DFT results

TASK gives YbFCl in P4/nmm, #129 (at a pressure of 3 GPa) a m_e* of 0.48 mₑ.
rMS-RPBEl gives Nb3B4 in Immm a volume per atom of 10.5 A^3/atom. In the lab, Nb3B4 (Immm) shows a volume of 10.97 Å³/atom (diffraction).
PET-OMat-S (machine-learned potential) predicts that V2CrCN2 in I4/mmm, #139 (remark: not the ground state; without LO-TO splitting) has a highest Γ-point phonon frequency of 725 cm^-1.
DD-r2SCANH predicts that C4H10Te in P1 has a calculated energy gap of 4.89 eV.
DFT-r2SCAN predicts that AlCuSiTe4 in I-4, #82 ((001) in-plane biaxial strain of -1%) has a volume per atom of 29.5 A^3/atom.
DFT-PBEsol gives Al7NiRh2Ru4 in C2/m, #12 (at a pressure of 9 GPa) a calculated energy gap of 0.00 eV.
DFT-PBEsol gives ZnGa2N in Cmcm, #63 a DOS within ~0.2 eV of E_F of 0.196 states/eV per atom.
DFT-PBEsol predicts that Ta4NbC5 in I4/m has a DOS within ~0.2 eV of E_F of 0.320 states/eV per atom.
DFT-PBEsol predicts that CoGaNb6 in Pm-3, #200 has a calculated energy gap of 0.00 eV.
DFT-r2SCAN gives ZnCu2Ni6 in Fmmm, #69 an E_f of -0.02 eV per atom.
DFT-r2SCAN predicts that WRh2MnO8 in Cmmm, #65 has a net spin moment of 0.27 Bohr magnetons per atom.
DFT-r2SCAN gives Ag2HgSiS4 in Pmn21 (-4.5% biaxial strain in the (001) plane, other dimensions held) a threshold energy for strong absorption (10 per micrometer) of 2.625 eV, an optical reflectance for 589 nm light of 24.99 %, a refractive index n (λ = 589 nm) of 2.987, an optical constant k at λ = 589 nm of 0.178, a refractive index n (λ = 193 nm) of 2.256 and an optical constant k at λ = 193 nm of 1.662.
DFT-r2SCAN gives Al4In3P4As3 in R3m, #160 (at a pressure of 3 GPa) a directionally averaged hole effective mass (harmonic mean) of 0.280 mₑ.
DFT-r2SCAN predicts that Bi2Pb5O2 in P4/mmm, #123 (fixed Ba5Bi2O2 cell) has a mean NN distance of 2.880 Å and a mean bond length between the Pb site and its 2 nearest neighbours of 2.683 Å.
DFT-PBEsol predicts that RuW in Pm-3m, #221 (fixed TiRu cell) has a net spin moment of 0.21 Bohr magnetons per atom.
DFT-HSE06 gives Hf3MgN4 in Pm-3m, #221 an E_f of -1.68 eV per atom.
DFT-r2SCAN gives Al2SiO5 in Pnnm (at 16 GPa) a distance from aluminum to the furthest atom in its first coordination sphere of 1.961 Å and a ΔV/V_0 of -8.048 %.
DFT-HSE06 gives VNb2SiGe5 in C2, #5 a calculated energy gap of 0.00 eV.
PBEsol+D3(BJ) predicts that LaSH in P-6m2, #187 (at a pressure of 9 GPa) has a calculated smallest direct gap of 2.203 eV.
DFT-PBEsol gives CdMnTe2 in Cm a m_e* of 1.18 mₑ.
r2SCAN+D3(BJ) gives C14H14N4O6 in P-1, #2 (-2.4% uniaxial deformation along [010]) a calculated energy gap of 2.30 eV.
rVV10 predicts that Sr2N (strontium subnitride) in R-3m, #166 has a volume per atom of 29.4 A^3/atom.
rVV10 predicts that ordered RhI2.5Br0.5 in Cm, #8 has an E_f of -0.67 eV per atom.
DFT-r2SCAN predicts that Co6ZrGe4Si2 in P-6m2, #187 ((0001) in-plane biaxial strain of +2%) has a volume per atom of 12.9 A^3/atom.
MACE-MPA-0 (machine-learned potential) gives Sr5N2Se2 in C2/m, #12 (remark: without LO-TO splitting) a highest Γ-point phonon frequency of 318 cm^-1.
DFT (LDA) gives ordered Hf0.25Zr0.75Co in Pmmm, #47 (remark: doubtful) a net spin moment of 0.00 Bohr magnetons per atom.
DFT-PBEsol gives AuRuTi4 in P4/mmm, #123 (+3.6% uniaxial deformation along [001]) an optical reflectance for 589 nm light of 60.24 %, a refractive index n (λ = 589 nm) of 3.707, an optical constant k at λ = 589 nm of 3.891, a refractive index n (λ = 193 nm) of 1.136 and an optical constant k at λ = 193 nm of 2.391.
PBEsol+DMFT predicts that AlAgPtMo in F-43m, #216 has a largest screened d-shell local moment in the paramagnetic phase of 0.688 μB, a maximum equal-time d-shell moment of 1.905 μB and a mass enhancement factor of 1.359.
DFT-PBEsol predicts that MgSrBaH6 in P3m1, #156 has a volume per atom of 12.6 A^3/atom.
rVV10 predicts that Na2OsCl6 in R-3 (-1% biaxial strain in the (0001) plane) has a max. atomic spin moment m_s of 1.268 μB, a strain energy of 0.664 meV atom⁻¹ and a ⟨σ_∥⟩ (tension positive) of -0.465 GPa.
DFT-PBEsol predicts that NiFr2H4 in I4/mmm, #139 (at a pressure of 1.5 GPa) (remark: doubtful) has a directionally averaged hole effective mass (harmonic mean) of 5.631 mₑ.
DFT-HSE06 predicts that Zn4AuBa5 in P4/mmm, #123 (+0.75% uniaxial deformation along [100]) has a calculated energy gap of 0.00 eV.